DFT results

With PBEsol, we obtain for barium carbide [C2/c, #15] (remark: without LO-TO splitting) a top zone-centre optical mode of 1853 cm-1. Experimentally, BaC2 (I4/mmm) has a highest zone-centre phonon of 1832 cm⁻¹ (powder).
With PBEsol, we obtain for AlAs7Ga5In [R3m, #160] (remark: without LO-TO splitting) a top zone-centre optical mode of 371 cm-1.
Calculations on InGaP2 [R3m] with r2SCAN (remark: without LO-TO splitting) yield a top zone-centre optical mode of 372 cm-1. As measured, InGaP2 (alloy, F-43m) has a highest zone-centre phonon of 372 cm⁻¹ (infrared transmission).
Calculations on TaRh2Cu [Pmmm] with HSE06 (remark: without LO-TO splitting) yield a top zone-centre optical mode of 240 cm-1.
With PET-OMAD-S (machine-learned potential), we obtain for magnesium metasilicate post-perovskite (remark: without LO-TO splitting) a top zone-centre optical mode of 800 cm-1. In experiments on MgSiO3 (R-3), the highest zone-centre phonon is 802 cm⁻¹ (powder, 293 K, Raman spectroscopy).
With r2SCAN, we obtain for CoAu5 [Cmmm] (remark: not the ground state; without LO-TO splitting) a top zone-centre optical mode of 157 cm-1.
With r2SCAN, we obtain for Fe4PdPt3 [I4/mmm, #139] (remark: without LO-TO splitting) a top zone-centre optical mode of 247 cm-1.
With MACE-MPA-0 (machine-learned potential), we obtain for Ba2LiO6Ru [Fm-3m, #225] (remark: without LO-TO splitting) a top zone-centre optical mode of 656 cm-1.
With HSE06, we obtain for LiCu2SbS4 [I-42m] (on the lattice of LiCu2BiS4) (remark: without LO-TO splitting) a top zone-centre optical mode of 351 cm-1.
With r2SCAN, we obtain for CaCdN4Si2 [I-4, #82] (lattice parameters set to CaZnSi2N4 values) (remark: without LO-TO splitting) a top zone-centre optical mode of 994 cm-1.
With PET-OMat-S (machine-learned potential), we obtain for BaLi4Sb4Sr3 [C2/m, #12] (remark: without LO-TO splitting) a top zone-centre optical mode of 369 cm-1.
Calculations on AlB4N5 [I-4, #82] with BEEF-vdW (remark: without LO-TO splitting) yield a top zone-centre optical mode of 1025 cm-1.
With PBEsol, we obtain for ordered Ba0.5Sr0.5Au [P4/mmm, #123] (remark: without LO-TO splitting) a top zone-centre optical mode of 128 cm-1.
Calculations on Pt3S8W [P-3m1, #164] with r²SCAN+rVV10 (remark: without LO-TO splitting) yield a top zone-centre optical mode of 360 cm-1.
Calculations on Ca3As2P [P-62m] (+1.5% uniaxial strain along [0001]) with PBEsol (remark: without LO-TO splitting) yield a top zone-centre optical mode of 398 cm-1.
With PBEsol, we obtain for CuPd7 [Fm-3m, #225] (remark: without LO-TO splitting) a top zone-centre optical mode of 250 cm-1.
With PBEsol, we obtain for Ba3Cu2O5Sc2Se2 [I4/mmm, #139] (lattice parameters set to Ba3Sc2Cu2O5S2 values) (remark: without LO-TO splitting) a top zone-centre optical mode of 733 cm-1.
With r2SCAN, we obtain for In2O6SiZn [R-3, #148] (remark: without LO-TO splitting) a top zone-centre optical mode of 740 cm-1.
With PBEsol, we obtain for BaNNa [I4mm, #107] (remark: without LO-TO splitting) a top zone-centre optical mode of 331 cm-1.
Calculations on ordered HgS0.6Se0.4 [R3m, #160] with PBEsol (remark: without LO-TO splitting) yield a top zone-centre optical mode of 273 cm-1.
Calculations on NbW [Fd-3m] (-2% uniaxial strain along [001]) with r2SCAN (remark: without LO-TO splitting) yield a top zone-centre optical mode of 256 cm-1.
Calculations on Ge6SiC [P3m1] with PET-OMAD-S (machine-learned potential) (remark: without LO-TO splitting) yield a top zone-centre optical mode of 615 cm-1.
Calculations on Al3PAs2 [P3m1] with r2SCAN (remark: without LO-TO splitting) yield a top zone-centre optical mode of 435 cm-1.
Calculations on ordered Hf0.75Ti0.25O2 [Immm, #71] (lattice parameters set to Hf3SiO8 values) with r2SCAN (remark: without LO-TO splitting) yield a top zone-centre optical mode of 881 cm-1.
With r2SCAN, we obtain for B1 gallium nitride (remark: without LO-TO splitting) a top zone-centre optical mode of 264 cm-1. Experiment gives GaN (F-43m) a highest zone-centre phonon of 552 cm⁻¹.
Calculations on FH2K3 [Immm, #71] (at 1.5 gigapascals) with r2SCAN (remark: without LO-TO splitting) yield a top zone-centre optical mode of 759 cm-1.
Calculations on Sc3MgAg2 [P4/mmm] with PBEsol (remark: without LO-TO splitting) yield a top zone-centre optical mode of 261 cm-1.
Calculations on Cu3Au-type Pt3Zr (-1.5% (001) biaxial strain) with PBEsol (remark: without LO-TO splitting) yield a top zone-centre optical mode of 189 cm-1.
With r2SCAN, we obtain for In5As2Sb3 [Imm2] (remark: without LO-TO splitting) a top zone-centre optical mode of 210 cm-1.
Calculations on Z-phase TaCrN [P4/nmm] (+0.5% biaxial strain in the (100) plane) with HSE06 (remark: without LO-TO splitting) yield a top zone-centre optical mode of 608 cm-1.
Calculations on 1T-palladium diselenide ([0001], [1-100] shear strain component = +2.25%) with PET-OMat-S (machine-learned potential) (remark: without LO-TO splitting) yield a top zone-centre optical mode of 236 cm-1. When unstrained PdSe2 (orthorhombic puckered pentagonal layered, Pbca) is measured, the highest zone-centre phonon is 271.5 cm⁻¹ (300 K, Raman).
With SevenNet-l3i5 (machine-learned potential), we obtain for nickel germanide [P4/nmm, #129] (remark: without LO-TO splitting) a top zone-centre optical mode of 300 cm-1.